First-principles data

Q: What does rev-vdW-DF2 give for WMoO4 in Amm2 (remark: without LO-TO splitting)?
A: The highest-frequency Γ mode without LO–TO splitting is 707 1/cm.

Q: What does r2SCAN-L give for In4Bi2Se9 in P-1 (remark: doubtful: it includes the strain energy of another functional's geometry)?
A: The ΔEf is -0.55 eV per atom.

Q: What does PBEsol give for SnPTe3 in No. 11?
A: The electronic DOS in a window of about ±0.4 eV centered on the Fermi energy is 0.365 states/eV per atom.

Task: estimate the SevenNet-l3i5 (machine-learned potential) result for CsRbK2Ca4Bi4 in No. 107.
Answer: average volume per atom 43.2 Å³ per atom

Task: estimate the SOGGA11 result for Co3Cu2Ni in No. 12 (lattice fixed to that of Co3Cu2Al) (remark: doubtful: the average over energy may be far from the value at the Fermi level itself, and can even change the other way).
Answer: electronic DOS in a window of about ±0.2 eV centered on the Fermi energy 1.161 states/eV per atom

Task: estimate the r2SCAN+D3(BJ) result for C2H5Cl in No. 14 (external pressure of 2 GPa).
Answer: average volume per atom 8.8 Å³ per atom
In the lab, C2H5Cl (P21/c) at ambient pressure shows a volume of 11.05 Å³/atom (120 K, diffraction).

Q: What does HSEsol give for MgLaIrGe2 in No. 119 (+3.6% strain applied along the [001] axis)?
A: The calculated energy gap is 0.00 eV.

Task: estimate the optB86b-vdW result for RuNiAl2 in No. 123 (remark: without LO-TO splitting).
Answer: highest-frequency Γ mode without LO–TO splitting 381 1/cm

Q: What does SevenNet-0 (machine-learned potential) give for YGaCO in R-3m?
A: The K0 is 155 GPa.

Q: What does M06-SX give for ZnAs2F12 in No. 2 (external pressure of 6 GPa)?
A: The calculated smallest valence-to-conduction band gap at the same k-point is 7.996 eV.

Q: What does PBEsol give for ZnSiSbAs in I212121?
A: The ΔEf is -0.02 eV per atom.

Task: estimate the HSE06+D3(BJ) result for C6Cl6 in No. 14.
Answer: average volume per atom 18.6 Å³ per atom